* CrB-type VB in Cmcm: r2SCAN a 3.034 Å, unit-cell parameter b 8.011 Å, lattice parameter c 2.959 Å, calculated density 5.703 g cm⁻³, average distance from each atom to its closest neighbor 2.007 Å, V–neighbour distance averaged over the 7 closest atoms 2.251 Å [lab value: a = 3.059, b = 8.046, c = 2.971 Å (polycrystal, X-ray diffraction, on the paper's own axes), density 5.6 g/cm³ (orthorhombic, theoretical density)]
* Te2Se, 2D slab, 2L, parallel, top-layer Te over bottom-layer Se: HSE06+D3 a 4.032 Å, average distance from each atom to its closest neighbor 2.862 Å, vertical distance between the top and bottom atoms 10.60 Å, spacing d between monolayer centers in the bilayer 7.183 Å
* Fe3Pd4Ni in #139: PBEsol a 3.772 Å, lattice parameter c 14.68 Å, calculated density 10.37 g cm⁻³, average distance from each atom to its closest neighbor 2.626 Å, Pd–neighbour distance averaged over the 12 closest atoms 2.643 Å
* MgCdSe2 in C2/m: r2SCAN a 13.10 Å, unit-cell parameter b 3.948 Å, lattice parameter c 6.850 Å, calculated density 5.609 g cm⁻³, average distance from each atom to its closest neighbor 2.776 Å, lattice parameter β (conventional cell) 100.0 °
* Ta3Ni2 in I4/mmm: PBEsol a 3.148 Å, lattice parameter c 14.96 Å, calculated density 14.79 g cm⁻³, average distance from each atom to its closest neighbor 2.632 Å, Ni–neighbour distance averaged over the 9 closest atoms 2.588 Å
* AmOCl in P4/nmm: PBEsol a 3.935 Å, lattice parameter c 6.670 Å, calculated density 9.469 g cm⁻³, average distance from each atom to its closest neighbor 2.535 Å, Cl–neighbour distance averaged over the 13 closest atoms 3.157 Å [lab value: a = 4, c = 6.78 Å (tetragonal), density 8.96 g/cm³ (tetragonal, 298 K)]
* SrMgNi2Si2 in #164: r2SCAN a 4.105 Å, lattice parameter c 7.177 Å, calculated density 4.525 g cm⁻³, average distance from each atom to its closest neighbor 2.555 Å, Ni–neighbour distance averaged over the 7 closest atoms 2.471 Å
* V2Ru3Ge2 in #160: r2SCAN a 4.167 Å, lattice parameter c 20.24 Å, calculated density 9.007 g cm⁻³, average distance from each atom to its closest neighbor 2.486 Å, V–neighbour distance averaged over the 11 closest atoms 2.720 Å
* BaNiS3 in P63/mmc: r2SCAN a 6.608 Å, lattice parameter c 5.739 Å, calculated density 4.471 g cm⁻³, average distance from each atom to its closest neighbor 2.486 Å, Ba–neighbour distance averaged over the 12 closest atoms 3.414 Å
* ZnInAsS in #160: HSE06 a 4.125 Å, lattice parameter c 19.95 Å, calculated density 4.864 g cm⁻³, average distance from each atom to its closest neighbor 2.479 Å, S–neighbour distance averaged over the 4 closest atoms 2.504 Å
* Ca2Ga4SnGe in Cmmm: r2SCAN a 8.686 Å, unit-cell parameter b 8.805 Å, lattice parameter c 4.421 Å, calculated density 5.406 g cm⁻³, average distance from each atom to its closest neighbor 3.054 Å, Ga–neighbour distance averaged over the 12 closest atoms 3.104 Å
* Hf3Pt2Ni in #11: r2SCAN a 5.363 Å, unit-cell parameter b 4.255 Å, lattice parameter c 9.446 Å, calculated density 15.28 g cm⁻³, average distance from each atom to its closest neighbor 2.711 Å, lattice parameter β (conventional cell) 97.17 °
* TiCo2Cu in P4/mmm: PBEsol a 3.681 Å, lattice parameter c 3.349 Å, calculated density 8.390 g cm⁻³, average distance from each atom to its closest neighbor 2.488 Å, Cu–neighbour distance averaged over the 12 closest atoms 2.526 Å
* VFe2Pt2 in #12: PBEsol (remark: doubtful) a 8.328 Å, unit-cell parameter b 3.728 Å, lattice parameter c 5.931 Å, calculated density 13.97 g cm⁻³, average distance from each atom to its closest neighbor 2.610 Å, lattice parameter β (conventional cell) 134.5 °
* TaRhCuNi3 in #160: r2SCAN a 4.686 Å, lattice parameter c 11.43 Å, calculated density 12.00 g cm⁻³, average distance from each atom to its closest neighbor 2.461 Å, Ni–neighbour distance averaged over the 6 closest atoms 2.340 Å
* Pb2CdSnSe4 in #10: r2SCAN a 7.348 Å, unit-cell parameter b 4.248 Å, lattice parameter c 7.395 Å, calculated density 7.334 g cm⁻³, average distance from each atom to its closest neighbor 2.960 Å, lattice parameter β (conventional cell) 109.5 °
* Sc3Zr in #11: r2SCAN a 7.702 Å, unit-cell parameter b 3.295 Å, lattice parameter c 7.754 Å, calculated density 3.838 g cm⁻³, average distance from each atom to its closest neighbor 3.169 Å, lattice parameter β (conventional cell) 96.09 °
* Sc2C in Fd-3m: r2SCAN a 9.481 Å, calculated density 3.178 g cm⁻³, average distance from each atom to its closest neighbor 2.294 Å, C–neighbour distance averaged over the 6 closest atoms 2.294 Å
* HfZr2Rh3 in #71: r2SCAN a 3.252 Å, unit-cell parameter b 4.372 Å, lattice parameter c 15.06 Å, calculated density 10.39 g cm⁻³, average distance from each atom to its closest neighbor 2.718 Å, Rh–neighbour distance averaged over the 11 closest atoms 2.914 Å
* Mg2Ga2S5, sheet: HSE06+D3 a 3.686 Å, average distance from each atom to its closest neighbor 2.338 Å, vertical distance between the top and bottom atoms 12.02 Å
* Rh3Ir in P63/mmc: PBEsol a 5.389 Å, lattice parameter c 4.352 Å, calculated density 15.20 g cm⁻³, average distance from each atom to its closest neighbor 2.674 Å, Ir–neighbour distance averaged over the 12 closest atoms 2.684 Å
* CsCu2Cl2I in #11: r2SCAN a 7.646 Å, unit-cell parameter b 5.539 Å, lattice parameter c 8.774 Å, calculated density 4.376 g cm⁻³, average distance from each atom to its closest neighbor 2.594 Å, lattice parameter β (conventional cell) 110.8 °
* InVO4-V: r2SCAN a 4.745 Å, unit-cell parameter b 5.635 Å, lattice parameter c 4.953 Å, calculated density 5.766 g cm⁻³, average distance from each atom to its closest neighbor 1.839 Å, lattice parameter β (conventional cell) 92.21 ° [lab value: InVO4 (phase not stated): density 4.61 g/cm³ (crystalline phase)]
* BaPb2 in #164: r2SCAN a 4.925 Å, lattice parameter c 5.428 Å, calculated density 8.035 g cm⁻³, average distance from each atom to its closest neighbor 3.249 Å, Ba–neighbour distance averaged over the 6 closest atoms 3.524 Å